Simulation summary

Crystal; Space group; Case; Method; Remark; ε(0); observed
hexagonal AlP; P6₃mc; under 10 GPa pressure; DFT (LDA); -; 10.3; AlP (F-43m) at ambient pressure: static permittivity = 10.2 (approximate value)
orthorhombic CsO; Immm; under biaxial strain of +1% in the (100) plane; DFT-PBEsol; -; 7.7; -
antifluorite K₂Se; -; under biaxial strain of +3% in the (001) plane, other dimensions fixed; DFT-PBEsol; -; 6.8; -
orthorhombic O₃SrTi; Amm2; uniaxial [100] strain of -0.8%; DFT-r2SCAN; -; 164.1; unstrained O3SrTi (perovskite, Pm-3m): static permittivity = 300 (298 K)
Zn2LaSbO6; R-3; -; DFT-PBEsol; -; 18.0; -
SrMgH4; Cmc21; -; DFT-PBE; -; 13.2; -
SnGeO4; Cmmm; -; DFT-PBE; doubtful; 14.6; -
rhombohedral ordered Mg₀.₅Zn₀.₅O; R-3m; uniaxial [1-100] strain of -1.6%; DFT-PBEsol; -; 16.0; -
orthorhombic ordered Sn₀.₅Si₀.₅O₂; C222₁; uniaxial ε_[100] = +2.4%, ε⊥ = 0; DFT-PBE; -; 5.3; -
trigonal ordered In₀.₅Al₀.₅N; P3m1; under biaxial strain of +1.5% in the (0001) plane; DFT-PBE; doubtful; 11.6; -
zincblende CuI; -; -; DFT-PBEsol; doubtful; 7.7; static permittivity = 6.5
HfZrO4; Cmmm; +3% uniaxial strain along [001], other dimensions held; DFT-PBE; -; 46.4; Hf0.5Zr0.5O2 (alloy, mixed orthorhombic/tetragonal): static permittivity = 61 (298 K, 10 nm ALD film, oxygen-deficient (0.1 s ozone dose), 1 kHz, zero bias, small-signal capacitance)
trigonal LuO₃Y; P3m1; keeping the LaLuO₃ lattice; DFT-PBEsol; -; 37.6; -
tetragonal ordered Sc₀.₅In₀.₅N; P4/mmm; -; DFT-PBEsol; doubtful; 64.2; -
trigonal Mg₂O₃Zn; P-3m1; uniaxial ε_[0001] = +1.6%, ε⊥ = 0; DFT-r2SCAN; -; 14.6; -
orthorhombic ordered ZnS₀.₂Se₀.₆Te₀.₂; Imm2; under biaxial strain of -1.6% in the (001) plane; DFT-PBE; doubtful; 10.8; -
hexagonal Ca₂H₃O₆P; P-62m; -; DFT-r2SCAN; -; 12.0; -
cubic F₃Lu; Pm-3m; keeping the ScF₃ lattice; DFT-PBE; -; 15.0; unstrained F3Lu (Pnma): static permittivity = 9.093 (along a, 295 K, polarized infrared reflectance)
cubic AlN; F-43m; under biaxial strain of +1% in the (111) plane; PW91; -; 8.7; AlN (F-43m): static permittivity = 8.07 (film, from the ellipsometric dielectric function)
6H-CSi; -; under biaxial strain of +1.5% in the (0001) plane; DFT-PBE; -; 10.6; unstrained CSi (6H, P63mc): static permittivity = 10 (300 K)
tetragonal GeMgN₂; I-42d; -; DFT-PBEsol; -; 9.3; -
orthorhombic AlPS₄; P222; -; PBE+D3(BJ); -; 5.4; -
β-NaFeO2-type MgN₂Si; -; under biaxial strain of +2% in the (010) plane; DFT-PBEsol; -; 9.0; unstrained MgN2Si (Pna21): static permittivity = 10 (powder)
cubic ordered Si₀.₂₅Ge₀.₇₅C; P-43m; -; DFT-PBEsol; -; 10.9; -
wurtzite AlSb; P63mc; -0.5% biaxial strain in the (11-20) plane; DFT-PBEsol; doubtful; 12.9; unstrained AlSb (F-43m): static permittivity = 11 (300 K)
half-Heusler TaFeSb; F-43m; +1% biaxial strain in the (001) plane, other dimensions held; DFT-PBEsol; -; 36.8; -
cubic BaZrO3; Pm-3m; -; DFT-PBEsol; -; 64.3; static permittivity = 43 (ceramic, at 1 MHz)
monoclinic ordered Ge₀.₅Si₀.₅SSe; C2; uniaxial [001] strain of +0.5%; DFT (LDA); -; 10.0; -
hexagonal C₂InTa; P6₃mc; keeping the InVC₂ lattice; DFT-PBEsol; doubtful; 18.4; -
trigonal BInN₂; P3m1; -; DFT-PBE; doubtful; 42.8; -
orthorhombic Se₅Ta₂; Pmmn; -; DFT-PBEsol; doubtful; 17.4; -
ZrSiC2; R3m; +2.25% uniaxial strain along [0001], other dimensions held; DFT-r2SCAN; -; 18.7; -